Formula; Space group; System; Functional; Mean atomic volume [Å³ per atom]; experiment
MgPd3Ag2; P-3m1; -; EAM (force field); 16.7; -
HfMo2CN2; I4mm; -; HSE12s+SOC; 10.8; -
A15 Cr3Si; -; -2.4% biaxial strain in the (001) plane; revTPSS; 10.7; unstrained Cr3Si (Pm-3n): volume 11.81 Å³/atom (diffraction)
ordered Mg0.5Hg0.5Se; P21/m; -; PET-MAD-S 1.6 (machine-learned potential); 24.9; -
NiCu3Al4; P4/mmm; -; optB86b-vdW; 12.8; -
Ta2Ni2Sn; Cmmm; -; r2SCAN-L; 15.6; -
ZrGeO4; Cmmm; -3% biaxial strain in the (001) plane; rigid-ion Morse (force field); 10.6; unstrained ZrGeO4 (I41/a): volume 10.41 Å³/atom (diffraction)
Hf2CrIn; P4/mmm; +1.6% uniaxial strain along [100]; OFR2; 18.6; -
ordered In0.25Al0.75As0.25Sb0.75; R3m; -; CAM-B3LYP+SOC; 28.8; -
Hf2SnTiO8; Cmm2; -; DFT-r2SCAN; 11.9; -
TaNbInC; P-3m1; -; DFT-PBEsol; 15.4; -
ordered Mg0.25Zn0.75S0.5Te0.5; R3m; -; DFT-HSE06; 25.1; -